DFT results

[PBE+D3(BJ)] SiGe₃N₄O₂ [P1], +1.6% strain applied along the [010] axis: calculated smallest direct gap = 2.991 eV
[WC] ZrCoP [F4̄3m]: lowest zone-center optical phonon frequency (negative if imaginary) = 266.8 cm-1
[PET-OMAD-S (machine-learned potential)] NbSSe, sheet (remark: without LO-TO splitting): highest phonon wavenumber at q = 0 (without LO–TO splitting) = 356 cm-1
[PBE] Cs₂WI₆ [Fm3̄m]: isotropic Poisson ratio (VRH) = 0.284, longitudinal wave velocity of the polycrystalline aggregate = 1.681 km s⁻¹, transverse sound velocity v_t of the polycrystalline aggregate = 0.923 km s⁻¹, Debye temperature Θ_D from the average sound velocity = 85.62 K
[PBE] SnSiGe₂ [R3m], -0.8% strain applied along the [0001] axis: a-axis length = 4.178 angstrom, unit cell dimension c = 20.37 angstrom, theoretical density = 4.724 g cm⁻³, mean NN distance = 2.484 angstrom, shortest Ge nearest-neighbour distance = 2.405 angstrom, first-shell Ge bond distance (max.) = 2.674 angstrom
[PBE] AgNiAsBr [R3m], at p = 3 GPa: volume change = -4.723 %
[LDA] GaAl4As5 [Imm2], +0.5% uniaxial strain along [001]: a-axis length = 3.985 angstrom, length of lattice vector b = 19.91 angstrom, unit cell dimension c = 5.662 angstrom, theoretical density = 4.084 g cm⁻³, mean NN distance = 2.441 angstrom, shortest Al nearest-neighbour distance = 2.444 angstrom
[PBEsol] Li₂TaNbO₆ [R3], +1.6% (0001) biaxial strain, out-of-plane dimension fixed: electron effective mass m* = 1.30 m_e
[EAM (force field)] 2H-Ag, (0001) plane strained biaxially by -0.75%: lowest zone-center optical phonon frequency (negative if imaginary) = 76.50 cm-1
[PBEsol] BiScSTe₂, 2D sheet, biaxially strained in plane by +1% (remark: doubtful): ionisation energy = 5.89 eV
[PBE] half-Heusler NbFeSb: calculated bandgap energy = 0.53 eV; vs experiment: band gap 0.41 eV (room-temperature FTIR reflectance)
[HSE06] LaSc2BO6 [R32]: calculated smallest direct gap = 5.233 eV